- tetragonal TiSrO3 in #99: HSEsol calculated smallest direct gap 3.745 eV [lab value: TiSrO3 (cubic perovskite, Pm-3m): smallest direct gap = 3.77 eV (single crystal, 300 K, spectroscopic ellipsometry)]